DFT results

Pb4S3Se2Sr (Immm) | MACE-MPA-0 (machine-learned potential) | Γ-point frequency of the computational cell's topmost phonon branch 247.9 cm^-1 | mixing energy relative to SrPb4Se5 and SrPb4S5 in the Immm structure 11.96 meV/atom
Ir3RuSr8 (Pm-3m), uniaxial [111] strain of +2% | r2SCAN | N(E) within ~0.4 eV of EF 0.728 states/eV per atom | strain energy 0.704 meV/atom | σ (uniaxial, tension positive) 0.378 GPa
CrMo2Pt3Rh6 (C2/m) | r2SCAN | average distance between Cr and its 12 nearest neighbours 2.737 Å | average distance between Mo and its 12 nearest neighbours 2.719 Å
F2INa3 (P-3m1) | LDA (remark: without LO-TO splitting) | maximum zone-center phonon frequency (no LO-TO splitting) 292 cm^-1
Ag2CdSiS4 (Pmn21), -0.8% biaxial strain in the (010) plane | HSE06 | calculated band gap Eg 2.23 eV [lab value: unstrained Ag2CdSiS4 (Pmn21): band gap 2.56 eV (powder, diffuse reflectance)]
Bi2Se7Sr2 (Imma) | r2SCAN | formation energy -0.86 eV atom⁻¹
Pd3S2 (R32) | LDA | ρλ figure of merit for c-axis transport 21.85 10⁻¹⁶ Ω m²
Au2Mg2Y (I4/mmm), using the YAu2Al2 cell parameters | r²SCAN+SOC | N(E) within ~0.2 eV of EF 0.506 states/eV per atom
MgO3Zn2 (P3m1), 15 GPa | r2SCAN | lattice parameter a 3.137 Å | unit cell dimension c 7.640 Å | mass density 5.178 g/cc | avg. NN distance rNN 1.913 Å | minimum distance from O to its nearest neighbors 1.904 Å | longest O–X distance (X = first-shell neighbor) 1.925 Å
GeHf4Pb (I422) | LDA | lowest optical-branch frequency at the BZ center (negative for an imaginary mode) 51.28 cm^-1
beta-MoB2 (R-3m) | optB86b-vdW | N(E) within ~0.2 eV of EF 0.317 states/eV per atom
Ag3In (Pmm2) | MS-B86bl (remark: doubtful: the cells may differ in a second way, such as a distortion that only some of them made, so their differences needn't come from the stated change) | ⟨vF⟩ 10.91 10⁵ m/s